formula	symmetry	system	measured	theory	remark	result
Eu3FeO	#221	-3% (110) biaxial strain	-	DFT-PBE	doubtful	DOS near E_F (about ±0.2 eV) 2.234 states/eV per atom; near-E_F spin polarization 39.25 %
wurtzite zinc oxide	-	-	electronic permittivity = 3.72	DFT-PBEsol	doubtful	mean high-frequency relative permittivity 5.771
AlGaV2Se8	#5	+1.5% (001) biaxial strain, out-of-plane dimension fixed	-	PBE0+D3(BJ)-ATM	-	computed VBM–CBM gap 1.62 eV
Ba2LuNbO6	#123	P4/mmm ordering, 33% unlike pairs	-	DFT (LDA)	-	ΔE relative to the Fm-3m configuration 98.35 meV atom⁻¹
CSi9	Imm2	-	-	PET-OMAD-S (machine-learned potential)	-	formation energy per atom 0.09 eV per atom
Ge4P2BrCl	-	sheet, +1.5% uniaxial strain in its plane, at right angles to a shortest lattice vector	-	DFT (LDA)	doubtful	ionization energy 5.64 eV
Rb4RhAuC4	P-3m1	-	-	DFT-PBE	-	crystal density 4.126 g/cm^3; mean nearest-neighbour distance 2.202 Å; unit cell dimension a 5.524 Å; unit-cell parameter c 10.50 Å; mean distance between the rhodium site and the 2 closest atoms 1.979 Å
MoSeTe	P-6m2	-	-	DFT (LDA)	doubtful: it includes the strain energy of another functional's geometry	formation energy per atom -0.44 eV per atom
NiCo2Al6	#123	at p = 4 GPa	-	DFT-PBE	-	DOS near E_F (about ±0.2 eV) 0.497 states/eV per atom
C15 KBi2	-	-	-	optB88-vdW	-	bulk elastic modulus 31 GPa
InGaSSe	P-6m2	-3% uniaxial strain along [0001], other dimensions held	-	PBE+D3(BJ)	without LO-TO splitting	ω_max(Γ) 320 cm⁻¹
RbCuMgF4	P4/mmm	-	-	DFT-PBEsol	-	crystal density 3.676 g/cm^3; mean nearest-neighbour distance 2.153 Å; unit cell dimension a 4.092 Å; unit-cell parameter c 6.727 Å; mean distance between the copper site and the 4 closest atoms 2.046 Å
AlIn2N3	#164	-	-	DFT (r2SCAN)	-	arithmetic mean of the Voigt and Reuss shear moduli 120.6 GPa; isotropic Young's modulus in the Voigt–Reuss–Hill (VRH) scheme 303.5 GPa; second-order elastic constant C11 380.6 GPa; second-order elastic constant C12 144.2 GPa; second-order elastic constant C13 95.91 GPa
KHgBr3	R3c	-	-	DFT-PBE	-	computed direct band gap 0.409 eV
SnGeSi2O8	#143	+0.8% (0001) biaxial strain	-	rigid-ion Morse (force field)	-	E_strained − E_unstrained 0.884 meV atom⁻¹; average in-plane stress (tensile positive) 0.847 GPa
Cs2TlCoF6	C2/m	-	-	PBE+U	-	unit cell dimension a 9.243 Å; lattice parameter b 9.348 Å; unit-cell parameter c 6.562 Å; conventional unit cell angle β 134.6 deg
SnSi2	#164	with the lattice vectors of GeSi2	-	DFT-PBEsol	-	DOS near E_F (about ±0.2 eV) 0.101 states/eV per atom
TiSi2N4	#6	at p = 10 GPa	-	DFT-PBEsol	-	electron band mass 1.23 m0
NaTlZn2H6	#123	at p = 5 GPa	-	DFT-PBEsol	-	unit cell dimension a 3.591 Å; unit-cell parameter c 7.539 Å; crystal density 6.222 g/cm^3; mean nearest-neighbour distance 1.950 Å
Ge2MoCrTe6	-	nanosheet, in-plane uniaxial ε = +0.5%, ⊥ shortest lattice translation	-	PW91	-	ionization energy 5.13 eV
ZrTiGe2	Amm2	+1.5% uniaxial strain along [100]	-	DFT-PBE	-	first-shell Ge bond distance (max.) 3.246 Å; strain averaged over the two transverse directions -0.643 %
Sc2OSeTe	#1	-	-	DFT-PBEsol	-	crystal density 5.347 g/cm^3; mean nearest-neighbour distance 2.421 Å; unit cell dimension a 6.325 Å; lattice parameter b 6.326 Å; unit-cell parameter c 8.611 Å
wurtzite gallium phosphide	#186	-0.5% (0001) biaxial strain	GaP (P63mc): band gap = 2.19 eV (nanostructure, film, 10 K, photoluminescence excitation)	GW (G₀W₀@PBE)	-	computed VBM–CBM gap 2.08 eV
Al7P4As2Sb	#8	-	-	SevenNet-l3i5 (machine-learned potential)	-	formation energy per atom -0.51 eV per atom
PZT 50/50	#99	P4mm ordering, 33% unlike pairs	-	PET-OMAD-S (machine-learned potential)	doubtful: it relaxed to a cell whose proportions differ from the given one's by over 8%	ΔE relative to the I4mm configuration 6.149 meV atom⁻¹
W2MoTiSi5	Cm	-	-	DFT-PBEsol	-	computed VBM–CBM gap 0.00 eV
NiAs-type titanium monosulfide	-	-	-	optB88-vdW	-	DOS near E_F (about ±0.2 eV) 0.628 states/eV per atom; mean Fermi velocity ⟨v_F⟩ 2.617 10⁵ m/s
AuCu3Sn4	#187	-	-	DFT-PBE	-	DOS near E_F (about ±0.4 eV) 0.337 states/eV per atom
InSbSeTe2	#44	+2.4% (001) biaxial strain, out-of-plane dimension fixed	-	DFT-PBEsol	-	DOS near E_F (about ±0.2 eV) 0.458 states/eV per atom; average in-plane stress (tensile positive) 2.540 GPa
Bi2RuFeO6	#146	+1.6% uniaxial deformation along [0001]	-	DFT (r2SCAN)	-	unit cell dimension a 5.605 Å; unit-cell parameter c 13.94 Å; crystal density 8.815 g/cm^3; mean nearest-neighbour distance 2.076 Å; shortest center-to-vertex distance in the Fe coordination polyhedron 1.973 Å; first-shell Fe bond distance (max.) 2.133 Å
Mg2ZnCd3SSe5	#156	-	-	PET-OMAD-S (machine-learned potential)	-	volume per atom 25.9 Å^3/atom
TlInP2	P4/mmm	-	-	DFT-PBE	-	computed VBM–CBM gap 0.00 eV